Computed values

- orthorhombic PtLiGe2 in No. 58: PBE (remark: doubtful: it includes the strain energy of another functional's geometry) formation energy per atom -0.3 eV atom⁻¹
- MoTe2, two-dimensional crystal: HSE06@PBE calculated minimum direct band gap 1.698 eV
- tetragonal ordered HfGe0.5Si0.5O4 in No. 82: r2SCAN calculated band gap 5.2 eV
- monoclinic ordered InAs0.75Sb0.25 in No. 8: PBE (remark: doubtful: it includes the strain energy of another functional's geometry) formation energy per atom -0.2 eV atom⁻¹
- cubic Hf3SnO8 in No. 215: SevenNet-l3i5 (machine-learned potential) formation energy per atom -3.0 eV atom⁻¹
- HfMo2Se5Te, two-dimensional crystal: rev-vdW-DF2 DOS within ~0.2 eV of EF 0.252 states/eV per atom
- tetragonal ordered Ba0.5Sr0.5ZrO3 in No. 123: LDA crystal density 6.013 g/cc, average nearest-neighbor distance 2.216 Å, unit cell dimension a 4.112 Å, cell parameter along the c axis 8.222 Å, avg. NN distance at the Zr site (6 neighbors) 2.056 Å
- Sr3Zr2SnO9 in P4/mmm: SevenNet-l3i5 (machine-learned potential) cell volume per atom 15 A^3/atom
- trigonal Al3PAs2 in No. 156: GW (G₀W₀@PBE) calculated band gap 2.0 eV
- monoclinic ordered GaTe0.25Se0.5S0.25 in No. 8, (001) biaxial strain, ε∥ = +2.4%, ε⊥ = 0: LDA calculated minimum direct band gap 0.830 eV
- Pt4S3Se5 in P3m1: rev-vdW-DF2 cell volume per atom 20 A^3/atom
- tetragonal InAl2F9 in No. 123: PBEsol electron band mass 0.65 m_e
- CuAu-ordered Ga0.5In0.5P in No. 115, biaxial ε∥ = +0.8%, (001) plane: PBEsol lowest Γ-point phonon frequency excluding acoustic modes (imaginary reported as negative) 79.89 cm^-1
- rhombohedral YSc4N5 in No. 166, biaxial ε∥ = -0.8%, (10-10) plane: PET-MAD-S 1.6 (machine-learned potential) cell volume per atom 12 A^3/atom
- hexagonal ordered Si0.5Ge0.5 in No. 187, biaxial ε∥ = +1.6%, (10-10) plane: LDA (remark: without LO-TO splitting) highest optical phonon frequency at Γ 483 cm^-1; vs experiment: Si0.5Ge0.5 (diamond-type random alloy, Fd-3m): highest zone-centre phonon 490 cm⁻¹ (film, 300 K, Raman scattering)
- tetragonal LuNaSSe in No. 109, under uniaxial strain of +1% in the [110] direction: PBE unit cell dimension a 5.629 Å, cell parameter along the c axis 11.69 Å, crystal density 5.542 g/cc, average nearest-neighbor distance 2.732 Å, shortest S–neighbor distance in the first coordination shell 2.654 Å, longest S–neighbour distance in the first coordination sphere 2.998 Å
- monoclinic RuCoNi2Si8 in No. 10: r2SCAN+rVV10 DOS within ~0.4 eV of EF 0.263 states/eV per atom
- trigonal ordered K1.5Na0.5MnF4 in No. 164: PBE+U magnetic moment per atom 0.7 Bohr magnetons per atom
- hexagonal Ba2H3NO6 in No. 189, under uniaxial strain of +1% in the [0001] direction: PBEsol lowest Γ-point phonon frequency excluding acoustic modes (imaginary reported as negative) -44.64 cm^-1, mean high-frequency relative permittivity 2.975, static refractive index n(0) averaged over directions 1.725, birefringence Δn (ne − no) -0.049; vs experiment: unstrained Ba2H3NO6 (P-62m): size of the birefringence 0.08 (at 589.6 nm, retardation in a polarizing microscope)
- antifluorite K2Se in Fm-3m, on the lattice of K2S: r2SCAN+D3(BJ) lowest Γ-point phonon frequency excluding acoustic modes (imaginary reported as negative) 145.6 cm^-1
- SrCo2Ti2O8 in R-3: PBE+U cell volume per atom 12 A^3/atom
- BaLaCo2O6 in P4/mmm, spins ferromagnetic: PBEsol DOS within ~0.2 eV of EF 0.796 states/eV per atom, spin polarisation of the electronic states near the Fermi level -76.53 %
- tetragonal NaBiHf2O6 in No. 99: HSE06@PBE calculated band gap 4.3 eV
- NbS2, two-dimensional crystal: r2SCAN DOS within ~0.2 eV of EF 0.892 states/eV per atom
- tetragonal Pb3Sn2O7 in No. 139: SevenNet-l3i5 (machine-learned potential) lowest Γ-point phonon frequency excluding acoustic modes (imaginary reported as negative) -92.65 cm^-1
- Ti5Nb in Pmmm, -2.4% biaxial strain in the (010) plane: optB88-vdW (remark: doubtful) E(ε) − E(0) 1.984 meV per atom
- orthorhombic ordered Ba0.5Ca0.5MgZn in No. 38: PBE cell volume per atom 27 A^3/atom
- tetragonal PbSnO3 in No. 99, 4 GPa: HSE06 calculated minimum direct band gap 4.173 eV; vs experiment: PbSnO3 (Fd-3m) at ambient pressure: band gap 2.8 eV (powder, UV-vis diffuse reflectance)
- SnSe, two-dimensional crystal, strained +2% along both in-plane axes: PBEsol (remark: doubtful: the k-points may have missed a band edge, or a crossing of bands) conduction band minimum below the vacuum level 3.6 eV
- L11 NiCu in R-3m: PBEsol (remark: doubtful) DOS within ~0.2 eV of EF 0.837 states/eV per atom, spin polarisation of the electronic states near the Fermi level -15.27 %
- CsAgO in I4/mmm, started as I4/m: PBEsol cell volume per atom 26 A^3/atom; vs experiment: volume 26.96 Å³/atom (diffraction)
- AlB2-type HfB2 in P6/mmm: PET-OMAD-S (machine-learned potential) cell volume per atom 10 A^3/atom; vs experiment: volume 9.90 Å³/atom (diffraction)